orthorhombic AuCsTe [Pmma, no. 51]
functional: r2SCAN+rVV10
theoretical density: 6.51 g/cc
cohesive energy: 3.16 eV/atom

orthorhombic AlCuTe2 [Pna21, no. 33]
functional: r2SCAN
mean atomic volume: 27.4 Å3/atom

orthorhombic FeMnO4 [Imma, no. 74]
functional: HSE06
calculated electronic band gap: 2.93 eV

cubic Co2PSc [Fm-3m, no. 225]
functional: r2SCAN+rVV10
theoretical density: 6.68 g/cc
cohesive energy: 4.94 eV/atom
DOS at the Fermi level: 0.124 per eV per atom

monoclinic Cu2IO6 [C2/c, no. 15]
functional: r2SCAN+rVV10
theoretical density: 6.09 g/cc
cohesive energy: 3.46 eV/atom

Ag2SnTe3 [Imm2]
functional: r2SCAN
mean atomic volume: 33.6 Å3/atom

K2VO(P2O7) [P4bm]
functional: r2SCAN+U
theoretical density: 2.85 g/cc
E_hull (compound itself excluded from the hull): 2 meV/atom

orthorhombic AgCl4Cs2 [Cmmm, no. 65]
functional: HSEsol
mean atomic volume: 31.6 Å3/atom

orthorhombic BeCs2Te2 [Ibam, no. 72]
functional: r2SCAN+rVV10
mean atomic volume: 39.1 Å3/atom

orthorhombic Ir3Os2Ta2Zr3 [Immm, no. 71]
functional: PBE
calculated electronic band gap: 0.00 eV

monoclinic F5SrTi [C2/c, no. 15]
functional: r2SCAN
remark: the magnetic order is undecided
largest atomic magnetic moment: 0.69 Bohr magnetons
net magnetization: 0.00 T
E(lowest non-FM order) − E(FM): 0.0 meV per magnetic atom

RbIn2SbO6 [P1]
functional: r2SCAN
modulus of rigidity: 25 GPa
modulus of elasticity: 64 GPa

monoclinic ordered Mg0.5Hg0.5SnF3 [C2/c, no. 15]
functional: r2SCAN
formation energy: -2.54 eV/atom

trigonal MnNiSb2 [P-3m1, no. 164]
functional: r2SCAN
mean atomic volume: 19.3 Å3/atom

triclinic Ba3P14 [P-1, no. 2]
functional: HSE06
calculated minimum direct energy gap: 2.15 eV

rhombohedral AsCoFe3 [R3m, no. 160]
functional: r2SCAN
total magnetic moment per atom: 1.91 μB/atom

tetragonal InO6Sr2Ta [I4/m, no. 87]
functional: PBEsol, harmonic
lowest Γ-point optical phonon frequency (PBEsol, negative if imaginary): -81 cm^-1
highest Γ-point phonon frequency without LO-TO splitting (PBEsol): 813 cm^-1
PBEsol frequency of the softest cell-doubling mode (negative values denote imaginary modes): -61 cm^-1
most negative imaginary-mode wavenumber calculated with the PBEsol functional (0 if none): -81 cm^-1
ω_max (PBEsol phonons): 814 cm^-1

rhodochrosite (MnCO3) [R-3c]
functional: spin-polarised G0W0 from HSE06
height of the lowest empty d state above the conduction band bottom from one-shot GW on top of HSE06: 0.65 eV

orthorhombic MgO7S2 [P212121, no. 19], start: r²SCAN
functional: G0W0 from r2SCAN
smallest vertical quasi-particle gap at the G₀W₀ level with an r²SCAN reference: 9.81 eV
offset of the smallest direct gap above the band gap in G0W0 starting from r2SCAN: 0.00 eV

Li4LaMg4Al4 [I4/mmm]
functional: PBE
calculated electronic band gap: 0.00 eV

monoclinic InPt2Sr2 [C2/c, no. 15]
functional: PBE
mean atomic volume: 25.8 Å3/atom
experiment: volume 24.86 Å³/atom (diffraction)

Mg3(BO3)I3 [P-1]
functional: PBE
theoretical density: 2.82 g/cc
E_hull (compound itself excluded from the hull): 42 meV/atom
cohesive energy: 4.30 eV/atom

cubic CoSbSe [P213, no. 198], NM calculation
functional: r2SCAN
mean atomic volume: 18.1 Å3/atom

orthorhombic IrMn2 [Pnma, no. 62]
functional: r2SCAN
formation energy: -0.41 eV/atom